[PBEsol] ordered ScP0.25As0.75 (Cmmm): lowest optical phonon at the zone centre (negative if imaginary) = 115.2 cm⁻¹
[r2SCAN] Mg1 S3 Se3 Zn5 (P3m1): lowest optical phonon at the zone centre (negative if imaginary) = 32.90 cm⁻¹, mean electronic relative permittivity = 5.508, long-wavelength refractive index (mean over directions) = 2.347, birefringence (extraordinary less ordinary index) = -0.014
[PET-MAD-S 1.6 (machine-learned potential)] Al3 As7 Ga2 Sb2 (R3m): lowest optical phonon at the zone centre (negative if imaginary) = -27.52 cm⁻¹
[MACE-MPA-0 (machine-learned potential)] SrCaAg2Ga2 (P-3m1): lowest optical phonon at the zone centre (negative if imaginary) = 51.08 cm⁻¹
[HSE06] Cu3 Pt1 (Pm-3m), (001) in-plane biaxial strain of +2.4%, no out-of-plane cell relaxation: lowest optical phonon at the zone centre (negative if imaginary) = 125.1 cm⁻¹
[MACE-MPA-0 (machine-learned potential)] TiZrMo2Si2 (I4mm): lowest optical phonon at the zone centre (negative if imaginary) = 115.1 cm⁻¹
[r2SCAN] InGa3Al3N7 (R3m): lowest optical phonon at the zone centre (negative if imaginary) = 61.43 cm⁻¹, lattice thermal conductivity along the c axis at 300 K = 29.49 W/(m K)
[r2SCAN] Cd1 S2 Se2 Zn3 (Amm2), fixed MgZn3S2Se2 cell: lowest optical phonon at the zone centre (negative if imaginary) = 39.48 cm⁻¹, mean electronic relative permittivity = 5.955, long-wavelength refractive index (mean over directions) = 2.440
[r2SCAN] rutile germanium dioxide: lowest optical phonon at the zone centre (negative if imaginary) = 166.5 cm⁻¹, mean electronic relative permittivity = 4.009, long-wavelength refractive index (mean over directions) = 2.002, birefringence (extraordinary less ordinary index) = 0.081; vs measured: electronic permittivity = 4.4 (along c), refractive index = 2.05 (tetragonal, rutile); GeO2 (hexagonal, P3121): size of the birefringence = 0.04
[PBEsol] Ag1 Au1 Br6 (R-3): lowest optical phonon at the zone centre (negative if imaginary) = 26.15 cm⁻¹
[PBEsol] Cd1 Sm2 Y1 (P4mm): lowest optical phonon at the zone centre (negative if imaginary) = 66.55 cm⁻¹
[rVV10] Hf2 S5 Se1 Ti1 (Cm): lowest optical phonon at the zone centre (negative if imaginary) = -70.53 cm⁻¹
[MACE-MPA-0 (machine-learned potential)] Zr2MoCN (C2): lowest optical phonon at the zone centre (negative if imaginary) = 97.75 cm⁻¹
[PBEsol] Ce1 Cl6 Cs1 Li2 (R-3): lowest optical phonon at the zone centre (negative if imaginary) = 36.68 cm⁻¹
[r2SCAN] Al4 As1 In2 P5 (P3m1), fixed Ga2Al4P5As cell: lowest optical phonon at the zone centre (negative if imaginary) = 38.95 cm⁻¹, mean electronic relative permittivity = 7.952, long-wavelength refractive index (mean over directions) = 2.820, birefringence (extraordinary less ordinary index) = 0.034
[SevenNet-0 (machine-learned potential)] Cs1 F6 La1 Pb1 (P3): lowest optical phonon at the zone centre (negative if imaginary) = 22.17 cm⁻¹